{"formula": "AgMnF6", "sg": "P-1", "xc": "DFT (r2SCAN)", "mean atomic volume [Å³ per atom]": 13}
{"formula": "ZrTiW4", "sg": "F-43m", "xc": "DFT (r2SCAN)", "mean atomic volume [Å³ per atom]": 18}
{"formula": "Sb8 Te3", "sg": "No. 166", "xc": "r2SCAN+D4", "mean atomic volume [Å³ per atom]": 32}
{"formula": "ilmenite-type manganese metagermanate", "lab value": "MnGeO3 (Pbca): volume 12.07 Å³/atom (diffraction)", "xc": "hybrid DFT (HSE06)", "mean atomic volume [Å³ per atom]": 10}
{"formula": "Al1 H5 Na2", "sg": "No. 15", "case": "no spin", "xc": "r2SCAN+rVV10", "mean atomic volume [Å³ per atom]": 12}
{"formula": "CaSiTeO6", "sg": "P312", "xc": "SCAN", "mean atomic volume [Å³ per atom]": 12}
{"formula": "O3 Ti1 V1", "sg": "No. 148", "xc": "DFT (r2SCAN)", "mean atomic volume [Å³ per atom]": 10}
{"formula": "NbSiO4", "sg": "I41/amd", "xc": "DFT (r2SCAN)", "mean atomic volume [Å³ per atom]": 11}
{"formula": "caesium metaphosphate", "sg": "No. 14", "xc": "DFT (r2SCAN)", "mean atomic volume [Å³ per atom]": 19}
{"formula": "Ba3Ca2Si2N6", "sg": "C2/c", "xc": "r2SCAN+rVV10", "mean atomic volume [Å³ per atom]": 17}
{"formula": "Ac2 C2 Te1", "sg": "No. 15", "xc": "DFT (r2SCAN)", "mean atomic volume [Å³ per atom]": 27}
{"formula": "N2 Ti1 Zr2", "sg": "No. 166", "xc": "DFT (r2SCAN)", "mean atomic volume [Å³ per atom]": 13}